Q: What does GGA-PBEsol give for zinc-blende aluminum antimonide?
A: The lattice constant a is 6.156 Å, the calculated density is 4.236 g/cm^3, the average distance from each atom to its closest neighbor is 2.665 Å and the smallest separation between any aluminum atom and another atom is 2.665 Å.
Measurements on it find a = 6.13 Å (single crystal, 300 K) and a density of 4.26 g/cm³ (cubic, 298 K).

Q: What does GGA-PBEsol give for BiO2 (Fm-3m)?
A: The calculated E_gap is 0.00 eV.
Experiment gives BiO2 (C2/c) an optical gap of 2.0 eV (at an unstated temperature).

Q: What does GFN1-xTB (tight binding) give for InGa3O6 (Cm) (-1% uniaxial strain along [100])?
A: The E_strain is 0.453 meV/atom and the tension-positive uniaxial stress is -1.219 GPa.

Task: estimate the r2SCAN+rVV10 result for tetragonal Co2 Ir1 Ta1 (P4/mmm, No. 123).
Answer: volume 12.7 Å^3/atom

Task: estimate the GGA-PBE result for cubic Ir1 Ru1 (Pm-3m, No. 221).
Answer: magnetic moment 0.57 μB/atom

Task: estimate the GGA-PBEsol result for TaMoW2 (Pmmm).
Answer: volume 16.0 Å^3/atom

Q: What does r²SCAN give for monoclinic Ba3 Co2 Ge4 O14 (C2, No. 5)?
A: The magnetic moment is 0.00 μB/atom.

Q: What does MACE-MPA-0 (machine-learned potential) give for rhombohedral ordered Mg0.75Zn0.25O (R-3m, No. 166) (+1% uniaxial strain along [11-20], other dimensions held) (remark: without LO-TO splitting)?
A: The ω_max(Γ) is 572 cm-1.

Task: estimate the LDA result for tetragonal As1 Bi1 Ca1 Mn1 (I4/mmm, No. 139) (+1.5% biaxial strain in the (001) plane).
Answer: largest on-site spin moment 3.991 μ_B

Task: estimate the r²SCAN result for cubic Ag1 Br6 K2 Y1 (Fm-3m, No. 225).
Answer: volume 34.7 Å^3/atom

Task: estimate the HSE result for rhombohedral Bi1 O3 Ru1 (R3m, No. 160).
Answer: calculated E_gap 0.00 eV

Q: What does r²SCAN give for rhombohedral ordered In0.8Al0.2As (R3m, No. 160) (+3% shear strain between [0001] and [1-100])?
A: The E_strain is 2.068 meV/atom and the shear stress is 0.802 GPa.

Q: What does HSE06@PBE give for tetragonal ordered Ge0.2Si0.8C (I-4, No. 82) (on the lattice of SnSi4C5)?
A: The calculated E_gap is 2.38 eV.

Task: estimate the GGA-PBE result for trigonal ordered W0.5Mo0.5N (P-3m1, No. 164) (-2% biaxial strain in the (0001) plane).
Answer: ⟨v_F⟩ 7.174 10⁵ m/s and average in-plane stress (tensile positive) -14.93 GPa

Q: What does GGA-PBEsol give for hexagonal Al1 In1 S3 (P6_3/mmc, No. 194)?
A: The orientationally averaged effective hole mass (harmonic average) is 0.727 m_0.

Q: What does r²SCAN give for a 2D form of Mo1 Ta1 Te6 Zr1?
A: The DOS within ~0.2 eV of E_F is 0.499 states/eV per atom, the spin polarisation near the Fermi level is -11.86 % and the largest on-site spin moment is 1.576 μ_B.